First-principles data

silver aluminum sulfide (AgAlS₂) in P3m1, trigonal, +0.75% uniaxial strain along [0001]
functional: DFT (r2SCAN)
energy relative to the unstrained cell: 0.514 meV/atom
uniaxial stress, positive in tension: 1.239 GPa

zincblende boron nitride
functional: GFN1-xTB (tight binding)
electron effective mass: 0.92 m_e

ordered Sc₀.₂₅Ga₀.₂₅Al₀.₅N in R3m, rhombohedral
functional: DFT-PBEsol
shear modulus (Hill average): 161.1 GPa
Young's modulus (Hill average): 394.7 GPa
elastic constant C11: 498.7 GPa
elastic constant C12: 129.8 GPa
elastic constant C13: 87.69 GPa

HgBe2S3 in P3m1
functional: DFT-PBEsol
elastic Debye temperature: 354.3 K

TiSiC₂ in P4̄m2, tetragonal, -2% biaxial strain in the (110) plane
functional: PBEsol on HSE06 bands + SOC
remark: doubtful
hole mobility at 300 K (mean over directions): 127.3 cm²/(V s)
hole mobility at 300 K (in the strained plane, on average): 132.7 cm²/(V s)
hole mobility at 300 K (normal to the strained plane): 116.5 cm²/(V s)

YMgGe in P63/mmc
functional: DFT-PBEsol
volume: 21.0 Å³/atom

rock-salt TiN in Fm-3m, -3.6% uniaxial strain along [110], other dimensions held
functional: SevenNet-0 (machine-learned potential)
remark: without LO-TO splitting
highest zone-center phonon: 571 cm-1

cubic magnesium germanide
functional: SCAN
remark: without LO-TO splitting
highest zone-center phonon: 261 cm-1

ordered Mg₀.₅Zn₀.₅Se in R3m, rhombohedral
functional: GLLB-SC
hole mass (harmonic mean over directions): 0.394 m_e

TaTiMo₂ in Cmm2, orthorhombic
functional: DFT-PBEsol
Poisson's ratio (Hill average): 0.343
longitudinal speed of sound in a polycrystal: 5.291 km/s
transverse speed of sound in a polycrystal: 2.588 km/s
elastic Debye temperature: 343.3 K

ordered Ga₀.₅Al₀.₅N in I4̄2d, tetragonal
functional: HSE06@PBE
calculated smallest direct gap: 4.239 eV

LuNbO4 in I41/amd
functional: DFT (r2SCAN)
calculated band gap: 4.47 eV

rocksalt titanium carbide, +1.6% biaxial strain in the (110) plane, other dimensions held
functional: DFT-PBEsol
resistivity at 300 K: 14.1 μΩ cm
measured: unstrained TiC (cubic, Fm-3m): resistivity = 52.5 μΩ cm

Ti₂CAl MAX phase
functional: DFT-PBEsol
resistivity from phonons at 300 K (in the basal plane): 8.458 μΩ cm
resistivity from phonons at 300 K (along c): 33.59 μΩ cm
electron-phonon coupling constant λ: 0.153
electrons' mean free path at 300 K: 15.86 nm
measured: resistivity = 36 μΩ cm (211 MAX phase, 300 K)

K in Im-3m
functional: DFT-PBEsol
density: 0.916 g/cm³
mean distance to the nearest neighbour: 4.515 Å
lattice constant a: 5.214 Å
mean distance from the K site to its 8 nearest neighbours: 4.515 Å
measured: density = 862 kg/m³ (293 K), a = 5.32 Å (bcc)

Laves phase RbBi₂
functional: PET-OMAD-S (machine-learned potential)
volume: 35.9 Å³/atom

BeZnSe₂ in R3m, rhombohedral, +1.5% biaxial strain in the (0001) plane
functional: PET-OMAD-S (machine-learned potential)
volume: 20.0 Å³/atom

W2Nb in P-3m1, on the lattice of W2Mo
functional: DFT-PBE
calculated band gap: 0.00 eV

δ-TiCu
functional: DFT-PBEsol
density of states within about 0.2 eV of the Fermi level: 1.153 states/eV per atom
mean Fermi velocity: 3.921 10⁵ m/s
shear modulus (Hill average): 27.54 GPa
Young's modulus (Hill average): 77.53 GPa
elastic constant C11: 141.4 GPa
elastic constant C12: 139.0 GPa
measured: TiCu (amorphous): Young's modulus = 96.7 GPa (293 K)

nickel monoboride (NiB) in Cmcm, orthorhombic, -2.4% biaxial strain in the (100) plane
functional: DFT (r2SCAN)
density of states within about 0.2 eV of the Fermi level: 0.278 states/eV per atom
mean Fermi velocity: 4.625 10⁵ m/s
Drude plasma energy (mean over directions): 4.943 eV
resistivity times mean free path, ρλ (mean over directions): 11.26 10⁻¹⁶ Ω m²
energy relative to the unstrained cell: 13.29 meV/atom
mean in-plane stress, positive in tension: -11.77 GPa

elpasolite K₂NaInF₆
functional: DFT (LDA)
calculated smallest direct gap: 5.202 eV

Pt₂Al₃ in P3̄m1, trigonal, at 20 GPa
functional: DFT-PBE
calculated band gap: 0.00 eV

AlBN₂ in P3m1, trigonal
functional: DFT-PBEsol
lowest optical phonon at the zone centre (negative if imaginary): 301.5 cm⁻¹
mean lattice thermal conductivity at 300 K: 31.79 W/(m K)
lattice thermal conductivity across the c axis at 300 K: 26.49 W/(m K)
lattice thermal conductivity along the c axis at 300 K: 42.41 W/(m K)
mean lattice thermal conductivity at 300 K with a single isotope of each element: 32.08 W/(m K)

AlB2N3 in I-4m2
functional: PBEsol on HSE06 bands + SOC
electron mobility at 300 K (mean over directions): 540.6 cm²/(V s)
electron mobility at 300 K (in the basal plane): 492.6 cm²/(V s)
electron mobility at 300 K (along c): 636.8 cm²/(V s)
electron mobility at 300 K (in the strained plane, on average): 492.6 cm²/(V s)
electron mobility at 300 K (normal to the strained plane): 636.8 cm²/(V s)
hole mobility at 300 K (mean over directions): 80.53 cm²/(V s)

ScAs in Fm-3m, on the lattice of ScP
functional: DFT-PBEsol
electron-phonon coupling constant λ: 0.113
electrons' mean free path at 300 K: 32.07 nm

YAuSn in P63mc, on the lattice of YAuGe
functional: DFT-PBEsol
resistivity times mean free path, ρλ (along c): 52.91 10⁻¹⁶ Ω m²

VWSi₄ in P4/mmm, tetragonal
functional: DFT-PBEsol
elastic constant C33: 493.4 GPa
elastic constant C44: 217.7 GPa
Drude plasma energy (mean over directions): 3.546 eV
Drude plasma energy (in the basal plane): 3.937 eV
Drude plasma energy (along c): 2.593 eV
resistivity times mean free path, ρλ (mean over directions): 18.80 10⁻¹⁶ Ω m²

zinc-blende GaP in F-43m
functional: r2SCAN+D4
volume: 20.0 Å³/atom
measured: volume = 20.24 Å³/atom (diffraction)

fcc iridium, +3% biaxial strain in the (001) plane
functional: DFT-PBEsol
resistivity from phonons at 300 K (in the basal plane): 5.572 μΩ cm
resistivity from phonons at 300 K (along c): 6.010 μΩ cm
electron-phonon coupling constant λ: 0.482
electrons' mean free path at 300 K: 7.085 nm
measured: unstrained Ir (Fm-3m): resistivity = 5.3 μΩ cm (298 K, near room temperature); unstrained Ir (fcc, Fm-3m): resistivity = 5.3 μΩ cm (273 K), electron–phonon coupling constant = 0.35

ordered Mg₀.₅Zn₀.₅O in R3m, rhombohedral
functional: PET-OMAD-S (machine-learned potential)
remark: without LO-TO splitting
highest zone-center phonon: 536 cm-1

WGe₂Ru in Fm3̄m, cubic
functional: DFT-PBE
volume: 14.8 Å³/atom

ordered In₀.₅Ga₀.₅P in P3m1, trigonal, on the lattice of InAlP2
functional: DFT-PBE
hole mass (harmonic mean over directions): 0.165 m_e